DFT results

La₂Sb (Pnma) was studied in HSE12, where its calculated band gap equals 0.0 eV. As measured, La2Sb (I4/mmm) has a band gap of 0 eV (a metal, no gap). Ti substituting for V in VInF3 (Pm-3m) (1 in 6) was studied in SOGGA (remark: doubtful: the moment doesn't fit the electron count, so bands are partly filled on this k-mesh), where its calculated gap between filled and empty levels equals 0.000 eV. Al₅Rh₂ (P6₃/mmc) was studied in SCAN, where its density of states within about 0.4 eV of the Fermi level equals 0.168 states/eV per atom. Within rVV10, a neutral vanadium-on-W antisite (next to 4 S and 2 Se) in VW₃S₇Se (Pm) (24-atom cell, μi = μi(pure element)) is found to have a defect formation energy of -0.2 eV. A W_Ta center (site 2 of 2) in Ru₆NbTa₂Ti₃ (P4mm) (substitution level 1/4) was studied in GGA-PBEsol, where its density of states within about 0.4 eV of the Fermi level equals 0.802 states/eV per atom. Within r²SCAN+D3(BJ), vanadium on the Cd site (next to 3 S and 1 Te) in Cd₂MgSTe₂ (P3m1) (substitution level 1/8) is found to have a substitution energy of 0.7 eV. The (1 1 0) face of AlCuIrZr (F-43m) (film thickness 6.6 Å) was studied in HSE06, where its work function equals 3.9 eV. The (10-10) face of IrRu₂ (P-3m1) (film thickness 9.4 Å) was studied in r²SCAN, where its mean distance to the nearest neighbour equals 2.612 Å, its distance between the film's outermost nuclei equals 7.594 Å and its shortest distance between two atoms equals 2.581 Å. Within HSE06, TiSi₂C₃ (Imm2) is found to have a mean electron mass of 0.36 m_e. In₃P₂As (C2) was studied in r²SCAN, where its volume equals 27 Å³/atom. Within HSE06, a Br_Se center (site 2 of 3) in CuLa₃SiSe₇ (P6₃) (substitution level 1/14) is found to have a calculated widest gap near the Fermi level of 2.271 eV and a calculated gap between filled and empty levels of 0.000 eV. Within r²SCAN, the (1 1 0) face of NiInGe (F-43m) (film thickness 6.3 Å) is found to have a surface energy of 1.0 J/m2. GdLiO₂ (Pnma) was studied in HSE06, where its calculated band gap equals 5.8 eV. The (1 1 0) face of NiRuSc₂ (Fm-3m) (film thickness 4.4 Å) was studied in HISS, where its calculated band gap equals 0.0 eV. Within PET-MAD-S 1.6+D3(BJ) (machine-learned potential), Ga₄TeSe₂S (P2/m) is found to have a volume of 25 Å³/atom. Zn substituting for Mg (next to 4 Pt and 4 Rh) in Mg3RhPt2 (P-3m1) (1 in 24) was studied in HSE06, where its density of states within about 0.4 eV of the Fermi level equals 0.176 states/eV per atom. A Va_B× center (site 2 of 2) in Cd₅B₃O₉Cl (Cm) (36-atom cell, μi = μi(pure element)) was studied in r²SCAN+D4 (remark: doubtful: it includes the strain energy of another functional's geometry), where its defect formation energy equals 8.8 eV. Within HSE03, a sheet of CoCrS2Br2 (P21/m) (1 layer) is found to have a net moment of 0.5 μB/atom. Within HSE06, Heusler AlCo₂Zr is found to have a net moment of 0.3 μB/atom. Measurements on AlCo2Zr (Fm-3m) find a saturation moment per atom of 0.152 μB (at 4.2 or 5 K). NiFe₂As (I-4) was studied in PET-OMat-S (machine-learned potential), where its bulk modulus equals 134 GPa. Within HSE06, CaGe₂O₅ (Pbam) is found to have a calculated band gap of 4.8 eV. Within HISS, the (0 0 1) face of cubic NaO₃Cl (film thickness 9.9 Å) (remark: doubtful: it includes the strain energy of another functional's geometry) is found to have a surface energy of 0.1 J/m2. Vanadium on the Ga site in zinc-blende gallium mononitride (substitution level 1/16) was studied in HSE06 (remark: doubtful: it includes the strain energy of another functional's geometry), where its substitution energy equals -0.6 eV. α-diarsenic tritelluride was studied in HSE06+D3, where its volume equals 29 Å³/atom. Measurements on As2Te3 (C2/m) find a volume of 28.25 Å³/atom (diffraction).